DFT results

a learned potential, on a structure that the potential relaxed and DFT didn't run on ZrOH in No. 129 finished: MLIP-relaxed volume (no DFT relaxation) = 10.29 Å3/atom, MLFF formation energy E_form of the MLFF-optimised structure without DFT re-optimisation = -2.025 eV/atom, ML-potential decomposition energy (negative if stable, structure relaxed by the potential and not by DFT) = 179 meV/atom
a learned potential, on a structure that the potential relaxed and DFT didn't run on BeP2O6 in I41/acd finished: MLIP-relaxed volume (no DFT relaxation) = 14.74 Å3/atom, MLFF formation energy E_form of the MLFF-optimised structure without DFT re-optimisation = -2.611 eV/atom, ML-potential decomposition energy (negative if stable, structure relaxed by the potential and not by DFT) = 37 meV/atom [experimental value: BeP2O6 (P21/c): volume = 11.51 Å³/atom (diffraction)]
a learned potential, on a structure that the potential relaxed and DFT didn't run on Li4CN2F2 in No. 2 finished: MLIP-relaxed volume (no DFT relaxation) = 10.52 Å3/atom, MLFF formation energy E_form of the MLFF-optimised structure without DFT re-optimisation = -1.761 eV/atom, ML-potential decomposition energy (negative if stable, structure relaxed by the potential and not by DFT) = 67 meV/atom
a learned potential, on a structure that the potential relaxed and DFT didn't run on Os2BH in P63/mmc finished: MLIP-relaxed volume (no DFT relaxation) = 9.19 Å3/atom, MLFF formation energy E_form of the MLFF-optimised structure without DFT re-optimisation = 0.184 eV/atom, ML-potential decomposition energy (negative if stable, structure relaxed by the potential and not by DFT) = 289 meV/atom
a learned potential, on a structure that the potential relaxed and DFT didn't run on Mg2CoSn2 in No. 141 finished: MLIP-relaxed volume (no DFT relaxation) = 19.57 Å3/atom, MLFF formation energy E_form of the MLFF-optimised structure without DFT re-optimisation = -0.182 eV/atom, ML-potential decomposition energy (negative if stable, structure relaxed by the potential and not by DFT) = 46 meV/atom
a learned potential, on a structure that the potential relaxed and DFT didn't run on Y2ZrH8 in No. 166 finished: MLIP-relaxed volume (no DFT relaxation) = 9.23 Å3/atom, MLFF formation energy E_form of the MLFF-optimised structure without DFT re-optimisation = -0.629 eV/atom, ML-potential decomposition energy (negative if stable, structure relaxed by the potential and not by DFT) = 33 meV/atom
a learned potential, on a structure that the potential relaxed and DFT didn't run on Ca3MgN in Pm-3m finished: MLIP-relaxed volume (no DFT relaxation) = 24.94 Å3/atom, MLFF formation energy E_form of the MLFF-optimised structure without DFT re-optimisation = -0.442 eV/atom, ML-potential decomposition energy (negative if stable, structure relaxed by the potential and not by DFT) = 61 meV/atom
a learned potential, on a structure that the potential relaxed and DFT didn't run on SrPd3B in Pm-3m finished: MLIP-relaxed volume (no DFT relaxation) = 16.22 Å3/atom, MLFF formation energy E_form of the MLFF-optimised structure without DFT re-optimisation = -0.469 eV/atom, ML-potential decomposition energy (negative if stable, structure relaxed by the potential and not by DFT) = 87 meV/atom
a learned potential, on a structure that the potential relaxed and DFT didn't run on Li2IrP in No. 160 finished: MLIP-relaxed volume (no DFT relaxation) = 13.88 Å3/atom, MLFF formation energy E_form of the MLFF-optimised structure without DFT re-optimisation = -0.506 eV/atom, ML-potential decomposition energy (negative if stable, structure relaxed by the potential and not by DFT) = 162 meV/atom
a learned potential, on a structure that the potential relaxed and DFT didn't run on PdCuBe3B in No. 160 finished: MLIP-relaxed volume (no DFT relaxation) = 8.86 Å3/atom, MLFF formation energy E_form of the MLFF-optimised structure without DFT re-optimisation = -0.181 eV/atom, ML-potential decomposition energy (negative if stable, structure relaxed by the potential and not by DFT) = 100 meV/atom
a learned potential, on a structure that the potential relaxed and DFT didn't run on YC3O6 in No. 12 finished: MLIP-relaxed volume (no DFT relaxation) = 16.40 Å3/atom, MLFF formation energy E_form of the MLFF-optimised structure without DFT re-optimisation = -1.943 eV/atom, ML-potential decomposition energy (negative if stable, structure relaxed by the potential and not by DFT) = 160 meV/atom
a learned potential, on a structure that the potential relaxed and DFT didn't run on BaZnSb8 in No. 129 finished: MLIP-relaxed volume (no DFT relaxation) = 28.80 Å3/atom, MLFF formation energy E_form of the MLFF-optimised structure without DFT re-optimisation = -0.242 eV/atom, ML-potential decomposition energy (negative if stable, structure relaxed by the potential and not by DFT) = 60 meV/atom
a learned potential, on a structure that the potential relaxed and DFT didn't run on Li4InB2 in No. 164 finished: MLIP-relaxed volume (no DFT relaxation) = 15.08 Å3/atom, MLFF formation energy E_form of the MLFF-optimised structure without DFT re-optimisation = -0.121 eV/atom, ML-potential decomposition energy (negative if stable, structure relaxed by the potential and not by DFT) = 137 meV/atom
a learned potential, on a structure that the potential relaxed and DFT didn't run on SrPd2Zn2 in No. 139 finished: MLIP-relaxed volume (no DFT relaxation) = 19.41 Å3/atom, MLFF formation energy E_form of the MLFF-optimised structure without DFT re-optimisation = -0.546 eV/atom, ML-potential decomposition energy (negative if stable, structure relaxed by the potential and not by DFT) = 62 meV/atom
a learned potential, on a structure that the potential relaxed and DFT didn't run on Na3BO3 in No. 58 finished: MLIP-relaxed volume (no DFT relaxation) = 11.84 Å3/atom, MLFF formation energy E_form of the MLFF-optimised structure without DFT re-optimisation = -2.223 eV/atom, ML-potential decomposition energy (negative if stable, structure relaxed by the potential and not by DFT) = 8 meV/atom [experimental value: Na3BO3 (P21/c): volume = 12.18 Å³/atom (diffraction)]
a learned potential, on a structure that the potential relaxed and DFT didn't run on KPdGe in No. 129 finished: MLIP-relaxed volume (no DFT relaxation) = 24.68 Å3/atom, MLFF formation energy E_form of the MLFF-optimised structure without DFT re-optimisation = -0.330 eV/atom, ML-potential decomposition energy (negative if stable, structure relaxed by the potential and not by DFT) = 56 meV/atom